Simulation summary

| formula | space group | system | method | remark | result | experimental value |
|---|---|---|---|---|---|---|
| Sn2GeSi5 | P3m1 | +0.8% biaxial strain in the (0001) plane | PET-OMat-S (machine-learned potential) | without LO-TO splitting | maximum zone-center phonon frequency (no LO-TO splitting) 442 cm-1 | - |
| monoclinic Y2O3 | No. 12 | - | LDA | - | calculated minimum direct energy gap 4.120 eV | Y2O3 (cubic, Ia-3): band gap 5.6 eV |
| Sc2ZnGeO6 | R-3 | - | PBEsol | - | bulk modulus B 153 GPa | - |
| AuKC2 | No. 131 | (001)-plane biaxial strain: +1.2% | PET-OMat-S (machine-learned potential) | - | elastic strain energy 4.468 meV per atom; direction-averaged in-plane stress σ_ip (positive for tension) 2.221 GPa | - |
| HfSe2 | No. 61 | - | DD-r2SCANH | - | calculated band gap 1.59 eV | HfSe2 (1T octahedral layered, P-3m1): band gap 1.13 eV |
| BeSiP2 | No. 33 | - | SevenNet-0 (machine-learned potential) | - | lowest ω_opt(Γ) (< 0 if imaginary) 122.0 cm-1 | - |
| PbCaS2 | No. 12 | - | r2SCANh | - | calculated minimum direct energy gap 2.785 eV | - |
| NiPt7 | No. 225 | - | LAK | doubtful | net spin moment 0.55 μB per atom | - |
| SrAg4P2 | No. 166 | - | PET-OMat-S (machine-learned potential) | - | bulk modulus B 66 GPa | - |
| TiMgO3 | No. 36 | - | SCAN+rVV10 | - | directionally averaged hole effective mass (harmonic mean) 1.607 m0 | - |
| Hg2AuBSe4 | No. 82 | - | r2SCAN | - | formation energy per atom -0.11 eV per atom | - |
| Al3GaN3As | No. 6 | ε_[100] = +0.8%, uniaxial | PBEsol | - | average volume per atom 13.2 Å³/atom | - |